Computed values

PBE predicts that Cd3STe2 [I-4m2, tetragonal] (under biaxial strain of +2% in the (100) plane) has a volume of 33.0 Å³ per atom.
LAK gives CaH12O6Br2 [P321, trigonal] (uniaxial strain ∥ [0001]: +1%) a volume of 10.6 Å³ per atom. Measurements on unstrained CaH12O6Br2 (P321) find a volume of 11.04 Å³/atom (diffraction).
PBEsol predicts that NbMnSi [P-62m] (+1.5% biaxial strain in the (0001) plane) has a volume of 13.5 Å³ per atom. In experiments on unstrained NbMnSi (P-62m), the volume is 14.07 Å³/atom (diffraction).
PET-OMAD-S (machine-learned potential) predicts that Pt4GeSi3 [Pmc21, orthorhombic] (uniaxial strain ∥ [010]: -2%) has a volume of 15.1 Å³ per atom.
PBEsol gives CdZnW2O8 [P2] (+1.5% biaxial strain in the (100) plane) a volume of 12.0 Å³ per atom.
PBE gives α-elemental tin a volume of 36.5 Å³ per atom. Experiment gives it a volume of 34.19 Å³/atom (diffraction).
PBE gives Ni6B2Pb5 [P-62m] a volume of 16.7 Å³ per atom.
PBEsol gives SnGe [C2/m, monoclinic] (under biaxial strain of +2.25% in the (001) plane) a volume of 23.2 Å³ per atom.
MACE-MPA-0 (machine-learned potential) predicts that ZnAuAlO4 [R3m, rhombohedral] has a volume of 11.8 Å³ per atom.
PET-MAD-S 1.6+D3(BJ) (machine-learned potential) gives BiSbTe3 [R3m] (-0.75% uniaxial strain along [11-20]) a volume of 33.8 Å³ per atom.
r²SCAN predicts that K3TaO8 [I-42m, tetragonal] (under biaxial strain of -1.6% in the (001) plane) has a volume of 14.7 Å³ per atom.
PBE gives PdNiGeSi [Pmn21, orthorhombic] a volume of 14.5 Å³ per atom.